zinc blende cadmium selenide (space group F-43m, no. 216) by Stillinger-Weber (force field) → bulk modulus B 54 GPa [experimental value: CdSe (wurtzite, P63mc): bulk modulus 53 GPa]
PtS2 (space group P-3m1), sheet, 2 layers by PBE+D3(BJ) → electron effective mass m* 0.36 m0
vacancy-ordered double perovskite rubidium hexachloroplatinate (space group Fm-3m, no. 225), Cs_Rb center, substituted fraction x = 1/8 by PET-OMat-S (machine-learned potential) → ΔE_sub -0.1 eV
tetragonal AgAl₃Co₈Ta₄ (space group I4/mmm, no. 139) by PBE → ΔHf -0.2 eV per atom